orthorhombic YFeAl (Pnma, no. 62) by DFT-r2SCAN -> magnetic moment per atom 0.00 μB per atom; vs experiment: YFeAl (MgZn2 type, P63/mmc): saturation moment per atom = 0.033 μB
monoclinic Ca₂Mn₂C₃ (C2/m, no. 12) by DFT-r2SCAN -> volume 13.2 Å³ per atom
WFe2Be (Fm-3m) by DFT-r2SCAN -> formation energy from the elements 0.11 eV/atom
trigonal Sm₂NiGeRu₂O₁₂ (P312, no. 149) by r²SCAN+rVV10 (remark: 4f moments left out) -> E(lowest non-FM order) − E(FM) -16 meV per magnetic atom
monoclinic SrCa₂In₂N₄ (P2₁/m, no. 11) by DFT-r2SCAN -> calculated density 4.94 g/cm^3, signed distance to the hull of all other phases (positive above) 50 meV/atom, cohesive energy of the solid 3.99 eV/atom, D(EF) 0.02 per eV per atom
NdFeO3 (Pnma) by DFT-HSE06 (remark: 4f levels left out) -> calculated bandgap 3.63 eV; vs experiment: optical gap = 2.06 eV (orthorhombic)
monoclinic NiCoS₄ (P2₁/c, no. 14) by DFT-r2SCAN -> incompressibility 103 GPa
rhombohedral NiGe₄ (R3̄m, no. 166) by DFT-r2SCAN -> calculated density 6.18 g/cm^3, signed distance to the hull of all other phases (positive above) 51 meV/atom, cohesive energy of the solid 4.09 eV/atom, D(EF) 0.19 per eV per atom
orthorhombic V₃PdAu₂ (Pmmn, no. 59) by DFT-r2SCAN -> formation energy from the elements -0.12 eV/atom
CaNiSi₂O₆ clinopyroxene by r²SCAN+U -> volume 10.9 Å³ per atom; vs experiment: volume = 10.89 Å³/atom (diffraction)
triclinic MnTi₂GeO₆ (P1̄, no. 2) by r²SCAN+U -> calculated density 4.55 g/cm^3, signed distance to the hull of all other phases (positive above) 41 meV/atom
Cr5ZnN2 (C2/m) by DFT-r2SCAN -> calculated density 6.18 g/cm^3, signed distance to the hull of all other phases (positive above) 104 meV/atom, cohesive energy of the solid 3.91 eV/atom, D(EF) 0.33 per eV per atom
NiScAlS4 (Pnma) by HSE06+D3 -> calculated direct gap Eg^dir 2.40 eV, calculated density 3.30 g/cm^3
cubic V₃MnO (Pm3̄m, no. 221), spin polarisation off by DFT-r2SCAN -> formation energy from the elements -0.57 eV/atom
monoclinic BiCoMn₂O₆ (P2₁/c, no. 14) by r²SCAN+U+rVV10 -> formation energy from the elements -1.67 eV/atom
monoclinic CrRh₃O₆ (P2₁/c, no. 14) by DFT-HSE06 -> volume 10.0 Å³ per atom
tetragonal LaMn₂Ge₂H (I4mm, no. 107) by DFT-r2SCAN -> largest local moment 3.54 μ_B, saturation magnetization 0.00 T, magnitude of the spin polarisation P at the Fermi energy 0.00 %, E(lowest non-FM order) − E(FM) -187 meV per magnetic atom
trigonal V₉GaSn₂ (P3̄c1, no. 165) by DFT-r2SCAN -> largest local moment 1.41 μ_B, saturation magnetization 0.00 T, magnitude of the spin polarisation P at the Fermi energy 0.00 %, E(lowest non-FM order) − E(FM) -41 meV per magnetic atom
YZn3GaBi4 (P1) by r²SCAN+rVV10 -> calculated density 8.57 g/cm^3, signed distance to the hull of all other phases (positive above) 60 meV/atom, cohesive energy of the solid 2.74 eV/atom, D(EF) 0.22 per eV per atom
CoAlB (C2/m) by DFT-r2SCAN -> volume 10.0 Å³ per atom
orthorhombic GaO (Pnnm, no. 58) by r²SCAN+rVV10 -> incompressibility 36 GPa
monoclinic Ti₃SiO₈ (P2₁/c, no. 14) by r²SCAN+U -> magnetic moment per atom 0.00 μB per atom
hexagonal Co₃Si (101̄0) surface (P6₃/mmc, no. 194) by DFT-r2SCAN -> surface energy 1.77 J/m²
orthorhombic CaTi₂O₄ (Cmcm, no. 63), double counting: following, bands: r2scan, kelvin: 600 by r²SCAN+DMFT at 600 K -> fractional character of one magnetic ion type at the poorer band-gap edge from DMFT 0.00 %
monoclinic AgNi₄O₅ (C2/m, no. 12), transition: Néel by r²SCAN+U linear response (remark: above the gap, and may be far too high) -> magnon bandwidth from linear-response theory 399 meV
orthorhombic Ta₃₀Ir₇Cu₃ (Pmmm, no. 47) by DFT-r2SCAN -> volume 16.9 Å³ per atom
BaOs2O6 (P-31m) by DFT-HSE06 -> largest local moment 1.33 μ_B, saturation magnetization 0.00 T, E(lowest non-FM order) − E(FM) -192 meV per magnetic atom
Ti2CO2 (Cm) by r²SCAN+rVV10 -> calculated density 4.27 g/cm^3, cohesive energy of the solid 6.91 eV/atom, D(EF) 0.118 per eV per atom
BiGaO3 (P31), (11-21) surface by DFT-r2SCAN -> surface energy 1.00 J/m²
cubic Mn₃CoGe (P2₁3, no. 198) by DFT-r2SCAN -> calculated bandgap 0.00 eV
trigonal Fe₂(P₂O₇)Cl₂ (P3̄, no. 147) by DFT-r2SCAN -> mean discharge potential against lithium with a lower cut-off of 1.5 V 2.71 V, gravimetric Li capacity (1.5 V lower cut-off) 545 mAh/g, relative volume change upon reaction with lithium down to 1.5 V -21 %, share of the capacity that could be charge-compensated by complete reduction of iron 83 %
tetragonal CoTiN (P4/nmm, no. 129) by DFT-r2SCAN (remark: the magnetic order is undecided) -> largest local moment 1.87 μ_B, saturation magnetization 0.66 T, magnitude of the spin polarisation P at the Fermi energy 29 %, E(lowest non-FM order) − E(FM) 2 meV per magnetic atom